DFT results

crystal & symmetry & system & method & remark & average volume per atom [Å³/atom] & experimental value \\
\hline
Ba₂CaSnSe₃S & Pm & - & PBEsol & - & 29.7 & - \\
yttrium aluminum germanide YAlGe & Cmcm & - & AM05 & - & 21.7 & volume 20.31 Å³/atom (diffraction) \\
barium lead fluoride Ba₂PbF₆ & Immm & - & MS-B86bl & - & 19.7 & - \\
Li₂GeSeTe & P2₁/m & - & SevenNet-0 (machine-learned potential) & - & 23.4 & - \\
27R-silicon carbide & - & +1.6% biaxial strain in the (0001) plane & GFN1-xTB (tight binding) & - & 11.6 & unstrained SiC (27-layer polytype, R3m): volume 10.34 Å³/atom (diffraction) \\
CdZn3SeTe3 & Amm2 & - & PET-OMat-S+D3(BJ) (machine-learned potential) & - & 28.3 & - \\
AgAlGeSe3S & P1 & - & HSE06 & - & 24.8 & - \\
BaCaIrAgN & Imma & +1% biaxial strain in the (001) plane & PBEsol & - & 21.8 & - \\
intermetallic SrAl & Cmcm & - & AM05 & - & 32.8 & - \\
LaRh₂SiAs & I4mm & - & AM05 & - & 17.4 & - \\
ordered GaP₀.₇₅Sb₀.₂₅ & R3m & - & PBEsol & - & 22.1 & - \\
BaSeBr & Immm & -1.5% uniaxial strain along [010] & PBEsol & - & 35.0 & - \\
B₇NP₆ & I4̄m2 & - & r2SCAN+rVV10 & - & 10.8 & - \\
intermetallic Ti₃Mo₂Ni & P4/mmm & - & HSE06 & - & 14.9 & - \\
Ti6Al2C & P-62m & - & PBEsol & - & 14.7 & - \\
intermetallic ZrPtGa & P6₃/mmc & -0.75% uniaxial strain along [11-20] & r2SCAN & - & 17.1 & - \\
ordered In₀.₅Al₀.₅N & P3m1 & +1.6% uniaxial strain along [1-100] & PET-MAD-S 1.6 (machine-learned potential) & - & 13.0 & - \\
BiGaSO₆ & P312 & - & r2SCAN & - & 11.3 & - \\
scandium fluoride & P3̄m1 & - & r2SCAN & - & 12.0 & ScF3 (Pm-3m): volume 16.15 Å³/atom (300 K, diffraction) \\
tantalum vanadium molybdenum oxide TaV₂MoO₆ & R3 & at 2.5 GPa & r2SCAN+rVV10 & doubtful & 10.8 & - \\
zirconium chromium nitride Zr₂CrN & P3̄m1 & - & r2SCAN & - & 16.2 & - \\
Sr2PdAg & R3m & - & r2SCAN & - & 35.4 & - \\
MgLa₂GeO₆ & R3̄ & - & PBEsol & - & 11.6 & - \\
zirconium niobium titanium silicide ZrNbTi₂Si₄ & Pm & - & optPBE-vdW & - & 16.0 & - \\
intermetallic ZnAl₃ & P6̄m2 & - & BEEF-vdW & - & 16.3 & - \\
indium gold antimonide InAu₂Sb & R3̄m & +0.8% uniaxial strain along [1-100] & r2SCAN+SOC & - & 22.7 & - \\
ordered PbSnSeS₀.₅Te₀.₅ & Cm & +3% biaxial strain in the (001) plane & PBEsol & - & 28.8 & - \\
cobalt palladium germanide CoPdGe₄ & R3̄m & -1% biaxial strain in the (0001) plane & PBEsol & - & 16.0 & - \\
sodium scandium silver chloride NaScAg₂Cl₆ & R3 & - & HSEsol+SOC & - & 23.4 & - \\
Sc4As3S & Cmmm & - & PBEsol & - & 19.1 & - \\
SrCaMgPBi & Cmc2₁ & - & LDA & - & 27.5 & - \\
ordered Ge₀.₂₅Si₀.₇₅ & R3̄ & -0.5% biaxial strain in the (0001) plane & MS-B86bl & - & 18.7 & - \\